DFT results

## AgInGeS4 in I-4
r²SCAN results
volume: 23.5 Å³ per atom

## AcMgBiAs in I4/mmm, No. 139
r2SCAN+rVV10 results
width of the hyperbolic range of photon energy: 0.00 eV
chroma C*: 8
lightness L*: 68
redness a*: 8
yellowness b*: 0.00
least plasma energy over polarisations: 1.69 eV

## tetragonal barium carbide in I4/mmm, No. 139
HSE results
computed band gap: 2.86 eV

## BaSr2Au in R-3m
linear response in PBEsol results
electron-phonon coupling λ: 0.36

## Rb2SnF6 in Fm-3m
r²SCAN results
magnetic moment: 0.00 μB per atom

## ScAg2Ga in Fm-3m, No. 225
PET-OMAD, harmonic, on a structure that the potential relaxed and DFT didn't results
lowest optical phonon at Γ (negative if imaginary) by a learned potential: 100 cm⁻¹
highest phonon at Γ without the LO shift by a learned potential: 215 cm⁻¹
lowest phonon among the waves that double the cell (negative if imaginary) by a learned potential: -31 cm⁻¹
most imaginary phonon (negative, or 0 if there is none) by a learned potential: -31 cm⁻¹
top of the phonon spectrum by a learned potential: 230 cm⁻¹

## SrPtC3 in P6/mmm, No. 191
a learned potential, on a structure that the potential relaxed and DFT didn't results
volume by a learned potential, on a structure that it relaxed and DFT didn't: 14.75 Å³ per atom
formation energy by a learned potential, on a structure that it relaxed and DFT didn't: -0.311 eV per atom
energy above rivals by a learned potential, on a structure that it relaxed and DFT didn't: -2 meV per atom

## HfNbN2 in P63/mmc
r²SCAN results
formation energy: -1.50 eV per atom

## KNaTe in P4/nmm, No. 129
HSE results
computed band gap: 2.87 eV

## BaYO(BO3) in P-6
r²SCAN results
density: 4.92 g/cm³
cohesive energy: 6.67 eV/atom

## KRh2P2 in I4/mmm, No. 139
r²SCAN results
volume: 20.0 Å³ per atom
expt.: volume 19.59 Å³/atom (diffraction)

## AgY3SiSe4S3 in P6_3, No. 173, temperature: 300
Boltzmann equation in PET-MAD, on a structure that the potential relaxed and DFT didn't results
share of the lattice thermal conductivity that is tunnelling between modes at 300 K by the Boltzmann equation in a learned potential: 20 %
share of the heat-carrying phonons' scattering that is by four-phonon collisions at 300 K by the Boltzmann equation in a learned potential: 8 %
free path beyond which half of the heat is carried at 300 K by the Boltzmann equation in a learned potential: 14.4 nm
lattice thermal conductivity along a at 300 K by the Boltzmann equation in a learned potential: 0.92 W/(m K)
lattice thermal conductivity along b at 300 K by the Boltzmann equation in a learned potential: 0.92 W/(m K)
lattice thermal conductivity along c at 300 K by the Boltzmann equation in a learned potential: 1.44 W/(m K)

## thallium antimony sulfide (TlSbS2) in R3, No. 146
r²SCAN results
electron mass in the lightest direction: 0.62 mₑ
electron mass in the heaviest direction: 0.71 mₑ
density-of-states mass of the electrons: 0.89 mₑ
electrons' distance to the next band at their edge: 0.16 eV
electrons' least distance to the next band, among the states near their edge: 0.01 eV
hole mass in the lightest direction: 0.81 mₑ

## BaGe3 in P6_3/mmc, No. 194
r2SCAN, from the optical spectrum results
plasma energy of the free electrons: 5.64 eV

## BaPd2P2 in P4/mmm
GGA-PBEsol results
phonon-limited resistivity at 300 K along the best direction: 16.87 μΩ cm
ratio of the highest to the lowest resistivity by direction: 3.14
phonon-limited resistivity at 77 K by Ziman's formula: 3.60 μΩ cm
rise of the phonon-limited resistivity with temperature at 300 K: 0.37 % per K
Drude lifetime of the electrons at 300 K: 12.5 fs
plasma energy in PBEsol: 4.24 eV

## KCo2As2 in I4/mmm, No. 139
r²SCAN results
volume: 19.1 Å³ per atom

## BiFeS in P2_1/c, No. 14, non-spin-polarized
r²SCAN results
density: 9.27 g/cm³
cohesive energy: 3.39 eV/atom

## AgMnIO6 in R3
r2SCAN+U results
formation energy: -0.82 eV per atom

## tungsten thiotetrabromide (WSBr4) in I4, No. 79, gap: HSE06
the Bethe-Salpeter equation (on r2SCAN's bands) results
binding energy of the lowest singlet exciton by the Bethe-Salpeter equation: 1.138 eV
height of the first bright exciton above the lowest singlet: 501 meV
total oscillator strength of the first bright exciton: 1.64 per nm³
best-polarised oscillator strength of the first bright exciton: 2.5 per nm³
height of the lowest singlet exciton above the lowest triplet: 634.5 meV

## 2H-AgNiO2 in P63/mmc
r²SCAN results
share of sunlight that a flat surface absorbs: 65 %
transmittance of daylight through a film 200 nm thick: 1 %

## BaYCuTe3 in Cmcm, No. 63
r2SCAN+rVV10 results
formation energy: -1.48 eV per atom

## Cs4Na3Ac7O14 in R-3m, No. 166
r2SCAN, of the electrons alone, at long wavelengths results
refractive index: 1.907
birefringence: 0.116

## Li7F in P-3m1
r2SCAN+rVV10, from the Fermi surface results
mean plasma frequency: 5.42 eV

## Zr2O3(C4O4) in Cmmm, No. 65
r2SCAN+rVV10 results
static dielectric constant: 10.2

## PdSeS in Pca21
r²SCAN results
density: 5.55 g/cm³
energy above competing phases: 11 meV/atom
cohesive energy: 3.52 eV/atom

## La3YSi4 in Amm2, No. 38
r²SCAN results
volume: 24.7 Å³ per atom

## Sr2Ca2SbBr5 in Immm, No. 71, gap: HSE06, wavelength: 589, thickness: 500
r2SCAN with spin-orbit coupling, by independent particles and with the shift to HSE06's gap, at long wavelengths results
long-wave refractive index by independent particles with spin-orbit coupling: 2.06
long-wave birefringence by independent particles with spin-orbit coupling: 0.062

## MoAu2 in P6/mmm, No. 191
r²SCAN results
formation energy: 0.32 eV per atom

## NbNi2Ir in Pmmn, No. 59
r²SCAN results
formation energy: -0.41 eV per atom

## LiScRhSn in F-43m, No. 216
GGA-PBE results
density: 6.67 g/cm³
energy above competing phases: -15 meV/atom
cohesive energy: 4.40 eV/atom
states at Fermi level: 0.72 per eV per atom

## Na2Li4Br3Cl3 in P1, No. 1
r²SCAN results
magnetic moment: 0.00 μB per atom

## LuIn2F9 in C2/c
HSE results
computed band gap: 7.37 eV